Simulation summary

## double perovskite Ba2MnWO6 [Fm-3m]
r2SCAN+U results
largest atomic moment: 4.24 μB
magnetisation: 0.00 T
lead of parallel spins over the best other order: -8 meV per magnetic atom
experimental value: ordered moment = 4.5 μB (cubic double perovskite, for Mn, 2 K, neutron powder diffraction)

## orthorhombic Co₂Cs₅O₇ [Cmce]
r2SCAN+U results
largest atomic moment: 2.84 μB
magnetisation: 0.04 T
lead of parallel spins over the best other order: -237 meV per magnetic atom

## monoclinic chromium arsenate (CrAsO₄) [P2₁/c]
DFT (PBE) results
largest atomic moment: 2.26 μB
magnetisation: 0.00 T
lead of parallel spins over the best other order: -42 meV per magnetic atom

## CsFePdF6 [F-43m]
r2SCAN+U results
largest atomic moment: 4.04 μB
magnetisation: 0.24 T
lead of parallel spins over the best other order: 63 meV per magnetic atom